Calculated properties

formula & symmetry & case & measured & functional & remark & result \\
\hline
RbAlC$_{2}$O$_{6}$ & R-3 & Co-for-Al substitution (Co$_{Al}$), 1/4 substitution & - & DD-RSH-CAM & doubtful & theoretical largest spacing between adjacent energy levels near the Fermi level 7.671 eV \\
Pb$_{4}$S$_{3}$Se & Cmmm & neutral Se antisite on the S site (Se$_{S}$) (site 2 of 2), 32-atom host supercell & - & revTPSS & - & theoretical largest spacing between adjacent energy levels near the Fermi level 0.342 eV; theoretical highest occupied to lowest unoccupied eigenvalue gap 0.342 eV \\
Pb$_{3}$SnSSe$_{3}$ & Amm2 & neutral Sn vacancy (V$_{Sn}$), 32-atom host supercell & - & HSE06 & doubtful: the cells may differ in a second way, such as a distortion that only some of them made, so their differences needn't come from the stated change & theoretical largest spacing between adjacent energy levels near the Fermi level 0.508 eV; theoretical highest occupied to lowest unoccupied eigenvalue gap 0.508 eV \\
Ti$_{2}$Sn$_{2}$SSe$_{7}$ & P3m1 & - & - & HSE06+D3(BJ) & - & theoretical largest spacing between adjacent energy levels near the Fermi level 0.578 eV; theoretical highest occupied to lowest unoccupied eigenvalue gap 0.578 eV \\
SiO$_{2}$ & C2 & C-for-Si substitution (C$_{Si}$) (site 1 of 4), x_C = 12.5% & undoped SiO2 (amorphous): band gap 9.3 eV (photoconductivity) & PBEsol & - & theoretical largest spacing between adjacent energy levels near the Fermi level 5.875 eV; theoretical highest occupied to lowest unoccupied eigenvalue gap 5.875 eV \\
Pb7S2Se3Te2 & P-1 & neutral Li interstitial, 28-atom cell & - & MS1 & - & theoretical largest spacing between adjacent energy levels near the Fermi level 0.601 eV; theoretical highest occupied to lowest unoccupied eigenvalue gap 0.000 eV \\
Bi2Sb2S3Se3 & - & Sn substituting for Sb (6-fold site) in a sheet, 1 in 12 & - & HSE12s & doubtful & theoretical largest spacing between adjacent energy levels near the Fermi level 0.575 eV; theoretical highest occupied to lowest unoccupied eigenvalue gap 0.575 eV \\
MgCd$_{3}$Se$_{2}$Te$_{2}$ & Cmm2 & Sb-for-Cd substitution (Sb$_{Cd}$) (site 1 of 2), 1/12 substitution & - & LDA & - & theoretical largest spacing between adjacent energy levels near the Fermi level 0.943 eV; theoretical highest occupied to lowest unoccupied eigenvalue gap 0.000 eV \\
CsKMgPb & P21/m & Rb substituting for Cs, 12.5% Rb & - & HSE06 & - & theoretical largest spacing between adjacent energy levels near the Fermi level 0.261 eV; theoretical highest occupied to lowest unoccupied eigenvalue gap 0.261 eV \\
In5AlP5Sb & P3m1 & neutral P-on-In antisite (site 1 of 5), 48-atom cell & - & B3PW91 & - & theoretical largest spacing between adjacent energy levels near the Fermi level 0.561 eV; theoretical highest occupied to lowest unoccupied eigenvalue gap 0.561 eV \\
monoclinic Na$_{3}$AlF$_{6}$ & - & - & - & SOGGA & - & theoretical largest spacing between adjacent energy levels near the Fermi level 6.924 eV; theoretical highest occupied to lowest unoccupied eigenvalue gap 6.924 eV \\
NaCaCrH$_{6}$ & F-43m & - & - & HSE06 & - & theoretical largest spacing between adjacent energy levels near the Fermi level 4.132 eV; theoretical highest occupied to lowest unoccupied eigenvalue gap 4.132 eV; max. atomic spin moment m$_{s}$ 2.261 μ_B \\
WMo3S4Se4 & Pmm2 & - & - & r2SCAN50 & - & theoretical largest spacing between adjacent energy levels near the Fermi level 3.271 eV; theoretical highest occupied to lowest unoccupied eigenvalue gap 3.271 eV \\
FeSi-type RuSi & P2$_{1}$3 & Os-for-Ru substitution (Os$_{Ru}$), 1/16 substitution & undoped RuSi (P213): band gap 0.31 eV (activated resistivity) & N12 & - & theoretical largest spacing between adjacent energy levels near the Fermi level 0.222 eV; theoretical highest occupied to lowest unoccupied eigenvalue gap 0.222 eV \\
BSiPN$_{4}$ & R3 & - & - & r2SCAN & - & theoretical largest spacing between adjacent energy levels near the Fermi level 4.790 eV; theoretical highest occupied to lowest unoccupied eigenvalue gap 4.790 eV \\
orthorhombic MgSiN$_{2}$ & Pna2$_{1}$ & - & band gap 5.6 eV (wurtzite-type superstructure, orthorhombic, powder, X-ray absorption and emission spectroscopy) & PBEsol & - & theoretical largest spacing between adjacent energy levels near the Fermi level 4.037 eV; theoretical highest occupied to lowest unoccupied eigenvalue gap 4.037 eV \\